Simulation summary

RbAg2SbS4 (space group P3221)
functional: r2SCAN0
lattice constant a: 6.670 Å
lattice constant c: 16.748 Å
observed: a = 6.63, c = 16.7 Å (crystal structure determination)

rock-salt YS (space group Fm-3m)
functional: r2SCAN0
isotropic shear modulus: 44.3 GPa
isotropic Young's modulus: 116 GPa
isotropic Poisson's ratio: 0.315
elastic constant C11: 245 GPa
elastic constant C12: 35.1 GPa
elastic constant C13: 35.1 GPa
observed: shear modulus 48.88 GPa (NaCl type, polycrystal), Young's modulus 125.5 GPa (single crystal, isotropic average of ultrasonic single-crystal elastic constants), Poisson's ratio 0.284 (single crystal, isotropic average of ultrasonic single-crystal elastic constants), C11 250 GPa, C12 20 GPa

germanium
functional: PBEsol
volume: 22.8 Å³ per atom
observed: volume 22.63 Å³/atom (diffraction)

claudetite (arsenic trioxide), using the r2SCAN-rVV10 relaxed structure
functional: G0W0 and the Bethe-Salpeter equation, for the lowest exciton, which may be dark or indirect
remark: estimated for the indirect exciton, with the direct one at 5.48 eV
computed optical gap: 5.32 eV
observed: band gap 4.0 eV (monoclinic)

stibnite Sb2S3 (space group Pnma)
functional: r2SCAN+D3
formation energy: -0.32 eV per atom
observed: formation enthalpy -36 kcal/mol, or -0.312 eV/atom (298 K)

zinc selenite (space group Pbca)
functional: HSE06+D3
volume: 13.2 Å³ per atom
observed: volume 13.40 Å³/atom (diffraction)

Ce3Al (space group P63/mmc)
functional: PBE
formation energy: -0.16 eV per atom
observed: formation enthalpy -108 kJ/mol, or -0.2798 eV/atom (powder, 300 K, direct isoperibol calorimetry)

ScPd (space group Pm-3m)
functional: rev-vdW-DF2
lattice constant a: 3.286 Å
observed: a = 3.283 Å (experimental lattice constant quoted from earlier work)

rocksalt thulium monotelluride, 4f electrons treated as valence
functional: PBEsol+U
remark: of the electrons alone, at long wavelengths
refractive index: 3.07
birefringence: 0.000

tetragonal lead titanate
functional: r2SCAN, corrected for spin-orbit coupling
computed band gap: 2.13 eV

scheelite-type barium molybdate
functional: r2SCAN+D3
remark: of the electrons alone, at long wavelengths
refractive index: 1.85
birefringence: 0.00576

bismuth thiophosphate (space group Ibca), using the r2SCAN-rVV10 relaxed structure
functional: r2SCAN+rVV10 with independent particles and HSE06's gap, where absorption reaches 1 per μm
computed optical gap: 2.45 eV

Nb2CAs MAX phase
functional: B3LYP
formation energy: -0.67 eV per atom

CrB-type scandium monosilicide
functional: LDA
lattice constant a: 3.909 Å
lattice constant b: 9.732 Å
lattice constant c: 3.610 Å
observed: a = 3.988, b = 9.882, c = 3.659 Å (powder, experimental cell quoted from ICSD 42946, on the paper's own axes)

antifluorite beryllium carbide
functional: rVV10
volume: 6.8 Å³ per atom
observed: volume 6.77 Å³/atom (diffraction)

tetragonal calcium tungstate
functional: rVV10
formation energy: -2.87 eV per atom
observed: formation enthalpy -387 kcal/mol (298 K)